First-principles data

Formula, Space group, Functional, Result, measured
BaOs2F12, P-1, r2SCAN+rVV10 shifted to the HSE06 gap, refractive index at long wavelengths 1.68; electronic permittivity 2.81; refractive index at 589 nm 1.70; birefringence at long wavelengths 0.026; birefringence at 589 nm 0.027; Abbe number 38, -
pyroxene-type BiGaO3, -, r2SCAN shifted to the HSE06 gap, refractive index at 589 nm (along a) 2.26; refractive index at 589 nm (along b) 2.22; refractive index at 589 nm (along c) 2.16, -
Al2 La3 Si2, #12, r2SCAN meta-GGA, reflectance (450 nm) 49 %; reflectance (550 nm) 52 %; reflectance (633 nm) 49 %; reflectance (650 nm) 50 %, -
Cs4 O5 Te1, #79, r2SCAN meta-GGA, formation energy -1.54 eV/atom, -
Au1 Ba3 Pd1, #12, r2SCAN meta-GGA, formation energy -0.56 eV/atom, -
O11 Ru4 Sr4, #6, r2SCAN meta-GGA, density 6.36 g/cm³, -
MgV2Ir3Sb3, Cc, r2SCAN meta-GGA, electron density of states mass 1.0 m_e; effective density of conduction states at 300 K 2.5e+19 per cm³; distance to the next conduction band 0.37 eV; hole mass 2.1 m_e; hole density of states mass 5.0 m_e; effective density of valence states at 300 K 2.8e+20 per cm³, -
O5 Pu1 Te1, #57, r2SCAN+rVV10, "electrons per atom (filled shells, Te 5p) 1.8; band centre from the valence band top (filled shells, Te 5p) -4.13 eV; electrons per atom (filled shells, O 2p) 4.6; band centre from the valence band top (filled shells, O 2p) -2.83 eV", -
Ga3 Ir2 Li3, #160, r2SCAN meta-GGA, mean Bader charge (Li) 0.85 e; mean Bader charge (Ir) -1.68 e; mean Bader charge (Ga) 0.27 e, -
Nb2 Ta1 W1, #123, r2SCAN meta-GGA, colour CIELAB (L*) 78; colour CIELAB (a*) 1; colour CIELAB (b*) 0.00; colour CIELAB (C*) 1, -
C14H16N8O4Pt, P-1, r2SCAN+rVV10, bulk modulus 13 GPa, -
P1 Pb1 Se4 Tl1, #33, r2SCAN+rVV10 shifted to the HSE06 gap, refractive index at long wavelengths 2.91; electronic permittivity 8.49; refractive index at 589 nm 3.35; birefringence at long wavelengths 0.057; birefringence at 589 nm 0.088; onset of direct absorption at 1 per μm 2.19 eV, -
Nb6NiC4, Cmcm, r2SCAN meta-GGA, reflectance (450 nm) 47 %; reflectance (550 nm) 52 %; reflectance (633 nm) 54 %; reflectance (650 nm) 55 %, -
Au2 Ca2 Sn1, #127, r2SCAN meta-GGA, volume 24.2 Å³/atom, -
Co1 O4 Sr2, #14, r2SCAN+U shifted to the HSE06 gap, onset of direct absorption at 1 per μm 3.07 eV; calculated onset above band gap 0.04 eV; onset of direct absorption at 10 per μm 3.21 eV; direct absorption at 589 nm 0.00 per μm; efficiency of an ideal solar cell 0.5 μm thick by direct absorption 3.8 %, -
Te4 Tl5 Y1, #12, r2SCAN+rVV10, energy above hull 46 meV/atom; cohesive energy 3.27 eV/atom; density 7.83 g/cm³; formation energy with spin-orbit coupling -0.609 eV/atom, -
Ti2NbMo2, R-3m, r2SCAN meta-GGA, states at the Fermi level 1.07 per eV per atom, -
Br1 O3 Ti1 Y1, #12, r2SCAN meta-GGA, volume 15.8 Å³/atom, -
Ag5 In2 Mg1, #139, r2SCAN meta-GGA, mean Bader charge (Mg) 1.56 e; mean Bader charge (Ag) -0.39 e; mean Bader charge (In) 0.18 e, -
rock-salt SnSe, -, r2SCAN+rVV10, bulk over shear modulus 1.70; longitudinal sound speed 4.04 km/s; transverse sound speed 2.32 km/s; mean sound speed 2.57 km/s; Debye temperature 256 K; minimum lattice thermal conductivity 0.54 W/(m K), "SnSe (Pnma): longitudinal speed of sound 2730 m/s (ultrasonic pulse echo), transverse speed of sound 1250 m/s (ultrasonic pulse echo), Debye temperature 189 K (polycrystal, calorimetric, T^3 term of the low-temperature heat capacity)"
C2H2Cl2Cu2N3, #52, r2SCAN+rVV10, bulk over shear modulus 4.60; longitudinal sound speed 3.79 km/s; transverse sound speed 1.56 km/s; mean sound speed 1.76 km/s; Debye temperature 224 K; minimum lattice thermal conductivity 0.70 W/(m K), -
Bi2 K3 Sc1 Te6, #12, r2SCAN+rVV10 shifted to the HSE06 gap, refractive index at 589 nm (perpendicular to the ab plane) 3.15; refractive index at 589 nm (along a) 4.46; refractive index at 589 nm (along b) 4.50, -
Co1 Ge1 Hf2, #38, r2SCAN meta-GGA, volume 17.3 Å³/atom, -
Ag2 Cl2 I1 Tl1, #11, r2SCAN+rVV10, volume 27.9 Å³/atom, -
Cu1 La1 Pd4 Sn2, #166, r2SCAN meta-GGA, permittivity at 633 nm (ε1) -5.1; permittivity at 633 nm (ε2) 10, -
La10Sn3Te3, P-62m, r2SCAN meta-GGA, bulk modulus 52 GPa, -
Br6 Cs2 Li1 Ru1, #164, r2SCAN+rVV10, bulk over shear modulus 2.08; longitudinal sound speed 2.48 km/s; transverse sound speed 1.34 km/s; mean sound speed 1.50 km/s; Debye temperature 143 K; minimum lattice thermal conductivity 0.30 W/(m K), -
Hg1 Ir1 O8 P2, #12, r2SCAN meta-GGA, net magnetic moment 0.08 μB/atom, -
Sc4Ir5Ga, P4/mmm, r2SCAN meta-GGA, mean Bader basin volume (Sc) 9.3 Å³; mean Bader basin volume (Ir) 22.4 Å³; mean Bader basin volume (Ga) 10.9 Å³, -
Ge2 Pt1 Zr6, #189, r2SCAN meta-GGA, nearest neighbours (Zr–Pt) 2.70 Å; nearest neighbours (Zr–Ge) 2.86 Å, -
Ce1 Cl2 Se2, #12, HSE06 hybrid DFT, calculated band gap 1.26 eV, -
K2 Ni2 Se4 U1, #2, r2SCAN meta-GGA, site moments (Ni) 0.96 μB; site moments (U) -2.09 μB, -